First-principles data

CH6N3O4Re (space group P-1), pressure: 2 GPa / r²SCAN+D3(BJ) / unit-cell edge length a: 4.686 angstrom / lattice constant b: 7.479 angstrom / lattice parameter c: 8.323 angstrom / ρ: 3.749 g/cc / avg. NN distance r_NN: 1.274 angstrom / distance from O to its farthest first-shell neighbor: 2.114 angstrom [measured: CH6N3O4Re (P-1): a = 4.966, b = 7.719, c = 8.442 Å (single crystal, 100 K, single-crystal diffraction, on the paper's own axes)]
Al4CoNiRu2 (space group P4/mmm) / HSE / calculated bandgap energy: 0.0 eV
KSbTe2 (space group R3m) / GGA-PBEsol / incompressibility: 29 GPa
Cr3Si (space group Pm-3n), +2% biaxial strain in the (001) plane / SCAN / average DOS within approximately ±0.2 eV of the Fermi level: 0.656 states/eV per atom / strain energy per atom: 14.74 meV per atom / mean in-plane stress (negative in compression): 10.59 GPa